Q: What does DSH give for Be2SrP2 [P-3m1]?
A: The computed direct band gap is 1.909 eV.

Task: estimate the DD-r2SCANH result for ceria (cerium(IV) oxide) (-1% (001) biaxial strain).
Answer: computed direct band gap 3.473 eV
Measurements on unstrained CeO2 (cubic fluorite, Fm-3m) find a smallest direct gap of 3.27 eV (powder, UV-vis absorption).

Task: estimate the TASK result for Sc2H2IBr3 [P3m1].
Answer: computed direct band gap 2.693 eV

Task: estimate the HISS result for Ag2CuAsTe4 [I-4] (remark: doubtful).
Answer: computed direct band gap 0.566 eV

Task: estimate the r2SCAN meta-GGA result for TiSi3C4 [Pmm2].
Answer: computed direct band gap 1.780 eV

Task: estimate the DD-RSH-CAM result for Ca3Na3P2Sb [P-62m].
Answer: computed direct band gap 1.448 eV

Q: What does r2SCAN+D3(BJ)-ATM give for Cd3Mg2S5 [Imm2] (+1% (100) biaxial strain)?
A: The computed direct band gap is 2.155 eV.

Task: estimate the HSE06 hybrid DFT result for RuCaO4 [I4_1/a] (+0.5% (001) biaxial strain).
Answer: computed direct band gap 2.224 eV, largest on-site spin moment 0.948 μB, strain-induced change in total energy 0.327 meV/atom and mean in-plane stress (negative in compression) 0.805 GPa